{"compound": "Y2Co2In", "space_group": "Immm", "method": "r²SCAN", "density [g/cm³]": 6.612, "mean NN distance [Å]": 2.616, "cell parameter a [Å]": 4.267, "unit-cell parameter b [Å]": 5.712, "length of lattice vector c [Å]": 8.459, "average distance from the Co site to its 10 nearest neighbors [Å]": 2.918}
{"compound": "Hf2SSe2Te", "space_group": "P3m1", "method": "r2SCAN+D3(BJ)", "density [g/cm³]": 7.160, "mean NN distance [Å]": 2.661, "cell parameter a [Å]": 3.771, "length of lattice vector c [Å]": 12.70, "average distance from the Hf site to its 6 nearest neighbors [Å]": 2.690}
{"compound": "Cu3Au-type TiIr3", "system": "(001) in-plane biaxial strain of +2%", "method": "r²SCAN", "density [g/cm³]": 17.79, "mean NN distance [Å]": 2.725, "shortest Ti–X distance (X in the first shell) [Å]": 2.725, "longest Ti–neighbour distance in the first coordination sphere [Å]": 2.777, "out-of-plane strain ε⊥ for the (001) orientation [%]": -1.903}
{"compound": "CaN2", "space_group": "I4/mmm", "observed": "a = 3.575, c = 5.984 Å (298 K, powder X-ray diffraction)", "method": "r²SCAN", "density [g/cm³]": 2.959, "mean NN distance [Å]": 1.621, "cell parameter a [Å]": 3.578, "length of lattice vector c [Å]": 5.968, "average distance from the Ca site to its 10 nearest neighbors [Å]": 2.557}
{"compound": "AgLaY", "space_group": "Cmcm", "method": "r²SCAN", "density [g/cm³]": 6.535, "mean NN distance [Å]": 3.112, "cell parameter a [Å]": 5.189, "unit-cell parameter b [Å]": 12.54, "length of lattice vector c [Å]": 5.241, "average distance from the Ag site to its 12 nearest neighbors [Å]": 3.373}
{"compound": "ScPt2In", "space_group": "P63/mmc", "method": "r²SCAN", "density [g/cm³]": 12.22, "mean NN distance [Å]": 2.759, "cell parameter a [Å]": 4.480, "length of lattice vector c [Å]": 8.598, "average distance from the In site to its 6 nearest neighbors [Å]": 2.704}
{"compound": "Ti4RuCu3", "space_group": "P4mm", "method": "r²SCAN", "density [g/cm³]": 6.999, "mean NN distance [Å]": 2.571, "cell parameter a [Å]": 4.360, "length of lattice vector c [Å]": 6.031, "average distance from the Ru site to its 14 nearest neighbors [Å]": 2.797}
{"compound": "TaNbO2I6", "space_group": "Cm", "method": "r2SCAN+D3(BJ)", "density [g/cm³]": 5.646, "mean NN distance [Å]": 2.420, "cell parameter a [Å]": 14.74, "unit-cell parameter b [Å]": 3.862, "length of lattice vector c [Å]": 12.73, "conventional-cell β [degrees]": 120.0}
{"compound": "MgCuZnCdSe4", "space_group": "I-4", "method": "r²SCAN", "density [g/cm³]": 4.944, "mean NN distance [Å]": 2.459, "cell parameter a [Å]": 5.823, "length of lattice vector c [Å]": 11.52, "mean separation ⟨d⟩ between zinc and its 4 closest neighbors [Å]": 2.449, "mean separation ⟨d⟩ between cadmium and its 4 closest neighbors [Å]": 2.638}
{"compound": "ZrW", "space_group": "Fd-3m", "method": "r²SCAN", "density [g/cm³]": 12.41, "mean NN distance [Å]": 2.881, "cell parameter a [Å]": 6.653, "average distance from the Zr site to its 8 nearest neighbors [Å]": 2.881}
{"compound": "ordered Mg0.5Zn0.5O", "space_group": "P3m1", "system": "superlattice with a 2 + 2 repeat", "method": "r²SCAN", "density [g/cm³]": 4.271, "mean NN distance [Å]": 1.971, "cell parameter a [Å]": 3.259, "length of lattice vector c [Å]": 10.29, "mean separation ⟨d⟩ between zinc and its 4 closest neighbors [Å]": 1.981, "mean separation ⟨d⟩ between magnesium and its 4 closest neighbors [Å]": 1.968}
{"compound": "LaAuInGe2", "space_group": "I-4m2", "method": "r²SCAN", "density [g/cm³]": 8.847, "mean NN distance [Å]": 2.798, "cell parameter a [Å]": 4.265, "length of lattice vector c [Å]": 12.30, "average distance from the In site to its 4 nearest neighbors [Å]": 2.783}